Calculated properties

Formula, Symmetry, Case, experimental value, Functional, Remark, Result
Y2BeO4, Pnma, -, -, an optimally tuned hybrid with spin-orbit coupling, -, computed bandgap 6.79 eV
InAl3Te4, P63mc, -, -, DD-r2SCANH with spin-orbit coupling, -, "DD-r²SCANH direct–fundamental gap difference Eg,dir − Eg 0.58 eV"
La4Pt2Bi, Cmcm, -, -, r2SCAN+rVV10, -, resistivity scaling figure of merit ρ0 × λ 33.7 10⁻¹⁶ Ω m²; ρλ along the best axis 27.3 10⁻¹⁶ Ω m²; (ρλ)_max (worst axis) 44.2 10⁻¹⁶ Ω m²; degree of current spin polarization (negative when minority-spin dominated) 0.00 %
B2 nickel monoaluminide, -, -, resistivity = 22 μΩ cm (cubic), "phonons alone in r2SCAN, at 300 K", -, conduction-electron mean free path at 300 K calculated with r2SCAN plus any correction for spin-orbit interaction 18.9 nm; resistivity due to electron-phonon scattering at 300 K 5.48 μΩ·cm
Zr4TiSiSb2, I4/mcm, -, -, DFT-r2SCAN, -, atomic volume 20.2 Å³/atom
Ti4Zn3Al, Pmmm, -, -, DFT-PBEsol, -, computed bandgap 0.00 eV
PTeO5 (011), Pnma, -, -, DFT-r2SCAN, -, surface energy σ 0.18 J m⁻²
GaVF6, R-3, -, -, r2SCAN+U, -, K0 37 GPa
SrBiO2Cl, Cmcm, -, -, r2SCAN+rVV10, -, E_form -2.29 eV atom⁻¹
LuGaO3, P63cm, -, -, DFT-HSE06, -, net magnetic moment μ 0.00 μ_B/atom
C15 ZrV2, Fd-3m, -, volume = 17.09 Å³/atom (diffraction), DFT-r2SCAN, -, atomic volume 17.0 Å³/atom
HfW, Pm-3m, -, -, DFT-r2SCAN, -, computed bandgap 0.00 eV
Cu6Ag, Immm, (112) surface, -, DFT-r2SCAN, -, work function φ 4.51 eV
Ba8O7, Fm-3m, -, -, DFT-r2SCAN, -, rms Fermi velocity 4.96 10⁵ m/s; plasma frequency along the a axis 2.46 eV; plasma frequency for light polarized along b 2.46 eV; c-axis plasma frequency 2.46 eV
Ce6NbO12, R-3, -, -, DFT-r2SCAN, "without scattering by electrons or spins; metallic, and in good metals electrons carry most of the heat; the lattice part leaves out scattering by electrons, so may be too high", "BTE-calculated LTC along the a axis at 300 K using r2SCAN 4.67 W/mK; κL along b at 300 K (r2SCAN, phonon BTE) 4.67 W/mK; c-axis lattice thermal conductivity at 300 K from the Boltzmann transport equation with r2SCAN 5.63 W/mK; average lattice thermal conductivity κL at 300 K without isotope scattering (Boltzmann transport equation, r2SCAN) 4.99 W/mK; r2SCAN-BTE phonon thermal conductivity at 300 K, maximised over all directions 5.63 W/mK"
rock-salt ZnO, Fm-3m, -, ZnO (P63mc): static permittivity = 8.75, B3LYP, -, ε(0) 32.9
Er11Ir4Tl9, Cmmm, (110) surface, -, DFT-r2SCAN, -, work function φ 3.45 eV
CdSiAsP, Cc, carriers: holes, -, "a thermal average over PBEsol's bands (fitted to HSE06's, with spin-orbit coupling)", -, HSE06 hole conductivity mass m*_cond 0.335 mₑ
CaSnO3 (calcium stannate), Pnma, -, "thermal conductivity = 0.0302 W/(cm K), or 3.02 W/(m K) (317.9 K, specimen density 5.08 g/cm3, 0.57% water absorption, second run)", Boltzmann equation in r2SCAN, -, r2SCAN BTE coherent share of κ_lat at 300 K 8.00 %; max-to-min anisotropy ratio of the phonon thermal conductivity at 300 K from r²SCAN BTE calculations 1.07; lowest principal lattice thermal conductivity at 300 K from the phonon Boltzmann equation with r2SCAN force constants 6.58 W/mK; mean relative spectral width of the phonon modes at 300 K from Boltzmann transport theory at the r²SCAN level 2.00 %; avg. lattice thermal conductivity (LTC) at 300 K with the r2SCAN meta-GGA 6.9 W/mK
Cu2WO4, P-1, -, -, strained cells' stresses (r2SCAN), -, longitudinal elastic modulus (AMSET input) 94 GPa
Sn4SbTe3, I4/mmm, -, -, r2SCAN+rVV10, -, mass density 6.64 g/cm^3; ΔE vs. competing phases 22 meV/atom; cohesive energy Ec 3.22 eV atom⁻¹; density of states at the Fermi level 0.41 per eV per atom
V5GaC2 (010), Immm, -, -, DFT-r2SCAN, -, surface energy σ 2.79 J m⁻²
ScMgIn, P-62m, -, -, r2SCAN+rVV10, -, atomic volume 22.6 Å³/atom
orthorhombic vanadium pentoxide, Pmmn, -, -, "r2SCAN+U with independent particles and r2SCAN+U's gap, where absorption reaches 1 per μm", "by direct transitions alone, 0.42 eV above the indirect gap", optical absorption edge taken at α = 1 μm⁻¹ 2.73 eV